HSEsol run on C15 LuFe2 [Fd-3m] finished: spin contribution to the Lu magnetic moment = 0.55 μ_B, spin contribution to the Fe magnetic moment = 2.92 μ_B; vs experiment: ordered moment = 1.67 μB (for Fe, polarized neutron scattering)
PBEsol run on LuCo3 [R-3m] finished: spin contribution to the Lu magnetic moment = 0.14 μ_B, spin contribution to the Co magnetic moment = 1.47 μ_B